r²SCAN run on tetragonal Ba-Sr-Mg compound BaSr2Mg [P4mm] finished: calculated electronic band gap = 0.00 eV
HSE run on rhombohedral Al5AsNP3 [R3m], same cell size and shape as Ga5NP3As finished: calculated electronic band gap = 0.73 eV
HSE run on BeZnCd4Se6 [Cm] finished: calculated electronic band gap = 2.01 eV
r²SCAN+SOC run on tetragonal Y-Ru-Pd compound Y4Ru3Pd [P4/mmm] finished: calculated electronic band gap = 0.00 eV
HSE06+D3(BJ) run on trigonal Hf4S5Se3 [P3m1] finished: calculated electronic band gap = 1.30 eV
PBEsol0+SOC run on double perovskite Ba2O6ScTa [Fm-3m] finished: calculated electronic band gap = 5.32 eV [measured: band gap = 4.66 eV (powder, diffuse reflectance)]
DFT-LDA run on kesterite Ag2ZnGeS4 [I-4] finished: calculated electronic band gap = 0.80 eV [measured: Ag2ZnGeS4 (tetragonal, I-42m): band gap = 2.5 eV]
HSE run on tetragonal KRbMg2P2 (potassium rubidium magnesium phosphide) [P4mm] finished: calculated electronic band gap = 2.33 eV
r²SCAN+D4 run on trigonal InAl2N3 (indium aluminum nitride) [P3m1], +2.25% equibiaxial strain in (10-10), other strain components zero finished: calculated electronic band gap = 1.21 eV
r²SCAN+D4 run on orthorhombic Ba3OSi [Imma] finished: calculated electronic band gap = 0.23 eV [measured: Ba3OSi (orthorhombic inverse perovskite, Pnma): band gap = 0.62 eV (ceramic, 300 K, diffuse reflectance)]
sX-LDA run on orthorhombic YMoN3 (yttrium molybdenum nitride) [Cmcm] finished: calculated electronic band gap = 1.18 eV
LDA (VWN) run on Hf3Te2 [I4/mmm] finished: calculated electronic band gap = 0.00 eV
HSE run on Lu2Sn2O7 [Fd-3m] finished: calculated electronic band gap = 4.42 eV
r²SCAN run on hexagonal BaPt3B2 (barium platinum boride) [P6/mmm], same cell size and shape as BaRh3B2 finished: calculated electronic band gap = 0.00 eV
DFT-LDA run on monoclinic ClNaO2 [C2/c] finished: calculated electronic band gap = 2.32 eV
HSE run on trigonal AsGa3N2 [P3m1] finished: calculated electronic band gap = 0.00 eV